PBEsol predicts that Co3Pt3Nb2 [P-4m2, tetragonal] has a calculated energy band gap of 0.00 eV.
PBEsol gives LaCrO3 [R-3c] a calculated energy band gap of 1.33 eV. Experimentally, LaCrO3 (orthorhombic, Pnma) has an optical gap of 3.4 eV (optical measurement).
PBEsol gives LiNa5S6 [Amm2, orthorhombic] (+2.4% biaxial strain in the (010) plane, other dimensions held) a hole effective mass mh* harmonically averaged over directions of 0.970 m_e, a strain energy of 4.573 meV atom⁻¹ and a mean in-plane normal stress in the tension-positive convention of 1.601 GPa.
r2SCAN predicts that Ge2SSe [R-3m, rhombohedral] has a length of lattice vector a of 3.893 Å, a cell length c of 19.05 Å, a mass per unit volume of 5.106 g cm⁻³ and a nearest-neighbor distance averaged over all atoms of 2.734 Å.
PBEsol gives Na6PBi [R-3m] (+3.6% biaxial strain in the (0001) plane) a length of lattice vector a of 5.343 Å, a cell length c of 25.09 Å, a mass per unit volume of 3.035 g cm⁻³, a nearest-neighbor distance averaged over all atoms of 3.059 Å, a shortest Na–X distance (X in the first shell) of 2.837 Å and a longest Na–neighbour distance in the first coordination sphere of 3.870 Å.
PBE predicts that PbHfCSn [R3m, rhombohedral] (at 1 GPa) has an electronic density of states near the Fermi level (within about 0.2 eV) of 0.597 states/eV per atom and a mean Fermi velocity ⟨vF⟩ of 5.387 10⁵ m/s.
r2SCAN+D3(BJ) gives Sn3NbTe8 [P-6m2, hexagonal] (remark: doubtful: it includes the strain energy of another functional's geometry) a ΔHf of -0.09 eV/atom.
SevenNet-0 (machine-learned potential) predicts that Sn2ZnCdO6 [R3, rhombohedral] (+1% biaxial strain in the (0001) plane, other dimensions held) has a strain energy of 2.857 meV atom⁻¹ and a mean in-plane normal stress in the tension-positive convention of 3.501 GPa.
PBEsol predicts that Cu3Ge [P-6m2] (+0.75% biaxial strain in the (0001) plane) has a calculated energy band gap of 0.00 eV.
PBE gives Zn3P2O8 [C2/c, monoclinic] a length of lattice vector a of 8.344 Å, a unit cell dimension b of 5.659 Å, a cell length c of 15.61 Å, a mass per unit volume of 3.591 g cm⁻³, a nearest-neighbor distance averaged over all atoms of 1.637 Å and a β (conventional cell) of 104.3 deg. In the lab, Zn3P2O8 (C2/c) shows a = 8.14, b = 5.63, c = 15.04 Å (on the paper's own axes) and a density of 3.83 g/cm³ (monoclinic).
PBEsol gives YScTa2O8 [P2] a length of lattice vector a of 4.961 Å, a unit cell dimension b of 5.651 Å, a cell length c of 5.178 Å, a mass per unit volume of 7.149 g cm⁻³, a nearest-neighbor distance averaged over all atoms of 1.965 Å and a β (conventional cell) of 93.42 deg.
PET-OMAD-S (machine-learned potential) gives In2PAs [P-4m2, tetragonal] a V/N of 26.8 Å3/atom.
PET-OMAD-S (machine-learned potential) gives Sn6SeTe5 [P2/m, monoclinic] a Hill shear modulus of 21.67 GPa, a Hill-averaged Young's modulus of 56.34 GPa, a VRH Poisson's ratio of 0.300, an aggregate compressional wave velocity VP of 3.401 km s⁻¹, a transverse sound velocity vt of the polycrystalline aggregate of 1.818 km s⁻¹ and a Debye temperature from elastic constants of 194.2 K.
CHGNet 0.3.0 (machine-learned potential) predicts that SiGe [Cm] (+2% biaxial strain in the (001) plane) has a strain energy of 2.998 meV atom⁻¹ and a mean in-plane normal stress in the tension-positive convention of 1.103 GPa.
PBE+U gives Gd2NCl2I [Pbcn, orthorhombic] a largest single-site spin moment (m_max) of 6.860 Bohr magnetons.
RPBE predicts that Hg2AsBr [R3m, rhombohedral] has a V/N of 37.8 Å3/atom.